Calculated properties

[r2SCAN, harmonic] YbGa₂ in P6₃/mmc: lowest Γ-point optical phonon frequency (r2SCAN, negative if imaginary) = 91 cm⁻¹, highest zone-centre mode frequency from r²SCAN, neglecting LO–TO splitting = 213 cm⁻¹, lowest cell-doubling phonon frequency (r2SCAN, negative if imaginary) = 54 cm⁻¹, r²SCAN minimum phonon frequency (negative if imaginary, otherwise set to 0) = 0 cm⁻¹, maximum phonon energy ħω_max (r²SCAN) = 217 cm⁻¹, mean vibrational frequency from the r²SCAN functional = 128 cm⁻¹
[r2SCAN] CaHfN₂ in R3̄m: aa component of the lattice thermal conductivity tensor at room temperature (BTE with r2SCAN force constants) = 16.83 W/(m K), lattice thermal cond. κ_latt ∥ b (T = 300 K, r2SCAN, Boltzmann eq.) = 16.83 W/(m K), κL along c at room temperature (r2SCAN-BTE) = 10.29 W/(m K), MFP below which phonons contribute 50% of κ_lat at room temperature (r²SCAN, BTE) = 29.4 nm, directionally averaged lattice thermal conductivity κl at room temperature for a monoisotopic composition (Peierls–Boltzmann equation, r2SCAN) = 14.97 W/(m K), fractional four-phonon contribution to the inverse lifetime of heat-carrying phonons at room temperature from Boltzmann transport theory at the r2SCAN level = 7.9 %
[Boltzmann equation in the hybrid HSE06] La₆WO₁₂ in R3̄: relative coherence contribution to the lattice thermal conductivity at room temperature (BTE, HSE06) = 15.00 %, ratio of maximum to minimum directional lattice thermal conductivity at room temperature from the Boltzmann transport equation with HSE06 = 1.19, LTC in the most thermally resistive direction at room temperature from the phonon Boltzmann equation at the HSE06 level = 2.82 W/(m K), mean relative phonon linewidth at room temperature (BTE, HSE06) = 3.10 %, directionally averaged HSE06 κL at room temperature = 3 W/(m K)
[r2SCAN+rVV10] Cu₂HgSiTe₂Se₂ in C2: mass per unit volume = 6.44 g/cc, energy above the convex hull of competing phases = 31 meV/atom, atomization energy per atom = 3.25 eV atom⁻¹
[r2SCAN] Cs₂SiSe₄ in C2/m: V/N = 37 Å3/atom; vs expt.: volume = 35.12 Å³/atom (298 K, diffraction)
[r2SCAN] PdSbSe in P213, element: Sb: site-to-site spread in ¹²¹Sb Mössbauer isomer shift (max − min) = 0.00 mm/s, ¹²¹Sb Mössbauer quadrupole coupling = 11.72 mm/s
[r2SCAN] ThCu₂Si₂ in I4/mmm: width of the photon-energy interval showing hyperbolic behaviour = 0.00 eV, chroma in the L*a*b* color space = 2, lightness index L* = 77, a* = -1, colour coordinate b* = -2, lowest plasma energy Ep over electric-field directions = 3.16 eV
[r2SCAN] Ho₄S₃ in R3̄m: formation energy = -1.9 eV atom⁻¹
[r2SCAN with the gap of HSE06, with independent particles] Ba₃Lu₂O₅Te in P4/mmm: largest principal value of the long-wavelength refractive index n∞ = 2.19, single-oscillator energy E0 = 7.0 eV
[r2SCAN] HfNb₂C₃ in I4/mmm: net magnetization = 0.0 μB per atom
[PBEsol] Sc4GeS2 in I4/mmm: phonon-limited resistivity along the most conductive direction at room temperature = 33.77 micro-ohm cm, resistivity anisotropy ρ_max/ρ_min = 1.04, resistivity due to phonon scattering at 77 K, calculated with Ziman's formula = 4.52 micro-ohm cm, relative temperature coefficient of the electron-phonon resistivity, d(ln ρ)/dT, at room temperature = 0.378 % per K, Drude transport lifetime τtr at room temperature = 13.1 fs, ħω_p (PBEsol) = 3.28 eV
[r2SCAN] Ti₄N in Cmmm: rms electron velocity at the Fermi level = 2.87 10⁵ m/s, ωp (E ∥ a) = 2.30 eV, plasma energy along the b direction = 2.21 eV, Drude plasma frequency for E ∥ c = 3.45 eV